DFT results

GFN1-xTB (tight binding) run on cubic Ge5C3 [P-43m] finished: bulk modulus = 121 GPa
LDA run on ordered GeTe0.25Se0.75, atomically thin sheet finished: ionization potential = 4.32 eV
GGA-PBEsol run on (1 0 0) monoclinic ordered CoGe0.5Si0.5 surface [P2_1], 8.9 Å thick finished: specific surface energy = 1.76 J/m^2
AM05 run on orthorhombic PtNiSi2 [Pmc2_1], neutral Pt(i), cell size N_atoms = 32 finished: DOS within ~0.4 eV of EF = 0.263 states/eV per atom
PW91 run on rhombohedral InBPSb [R3m], neutral Va(P), cell size N_atoms = 28 finished: calculated HOMO-LUMO gap = 0.034 eV
HSE run on triclinic ordered Hf0.5Ti0.5Br2.5Cl1.5 [P1] finished: calculated bandgap = 2.80 eV
GGA-PBEsol run on CdHg2Zn2Te5 [Cm], neutral Te vacancy (next to 2 Hg and 2 Zn), 30-atom cell, from the pure elements (remark: doubtful: it includes the strain energy of another functional's geometry) finished: E_form = 1.61 eV
GGA-PBEsol run on (11-20) trigonal In2GaSb3 surface [P3m1], 6.8 Å thick finished: specific surface energy = 0.48 J/m^2
GGA-PBEsol run on (1 0 0) tetragonal ScTaO4 surface [I-4m2], 7.8 Å thick finished: calculated bandgap = 3.44 eV
GGA-PBEsol run on InGaZnO4 [R3m], neutral O vacancy (next to 1 Ga and 3 In), 28-atom cell finished: calculated maximum bandgap in the neighbourhood of the Fermi energy = 0.377 eV, calculated HOMO-LUMO gap = 0.377 eV; vs experimental value: undoped InGaZnO4 (R-3m): band gap 3.27 eV (powder, optical gap)
GGA-PBEsol run on orthorhombic ordered WGe0.75Si1.25 [Amm2], Mo(W) (next to 2 Ge and 8 Si), doped with 8.33% molybdenum finished: DOS within ~0.4 eV of EF = 0.180 states/eV per atom
LDA run on trigonal TaMo3S4Se4 [P3m1], As(Se) (site 2 of 4), doped with 8.33% arsenic (remark: doubtful: the average over energy may be far from the value at the Fermi level itself, and can even change the other way) finished: DOS within ~0.4 eV of EF = 0.314 states/eV per atom
GGA-PBE run on Ga2TeSe [R3m], sheet, 3 layers (remark: doubtful) finished: electron affinity χ = 3.87 eV
GGA-PBEsol run on double perovskite Ca3WO6 finished: volume per atom = 12.8 Å^3/atom; vs experimental value: volume 12.91 Å³/atom (diffraction)
RPBE run on (1 1 0) B2 CsCl surface, 5.6 Å thick finished: calculated lowest direct bandgap = 4.331 eV; vs experimental value: bulk CsCl (Pm-3m): band gap 8.3 eV
GGA-PBEsol run on (11-20) rhombohedral ordered In0.2Ga0.6Al0.2P surface [R3m], 3.9 Å thick finished: specific surface energy = 0.66 J/m^2
GGA-PBEsol run on Al2PAs [R3m], (11-20) surface, 17.7 Å film finished: ionization potential = 5.47 eV
r²SCAN run on (1 0 0) orthorhombic HfZrN surface [Pmn2_1], 8.2 Å thick finished: DOS within ~0.2 eV of EF = 0.726 states/eV per atom
GGA-PBE run on cubic In [Fm-3m], Ge(In), 1 out of 27 finished: lattice parameter a = 4.765 Å, average nearest-neighbor distance at the 12-coordinate dopant site = 3.308 Å, change in cell volume per atom = -1.063 %
HSE06@PBE run on monoclinic ordered GeS0.5Se0.5 [P2_1/m] finished: calculated bandgap = 1.42 eV; vs experimental value: GeS0.5Se0.5 (alloy, Pnma): band gap 1.28 eV (optical absorption)
PBE+D3(BJ) run on monoclinic Cd6TeS3Se2 [Cm] finished: enthalpy of formation = -0.57 eV atom⁻¹
HSE run on (1 0 0) alpha-CdSO4 surface, 13.2 Å thick finished: calculated bandgap = 4.64 eV
PBE+D3(BJ) run on orthorhombic ordered W0.5Mo0.5HfSe4 [Pmm2] finished: volume per atom = 21.6 Å^3/atom
GGA-PBE run on (0 0 1) orthorhombic KNaTe surface [Pnma], 9.4 Å thick finished: specific surface energy = 0.26 J/m^2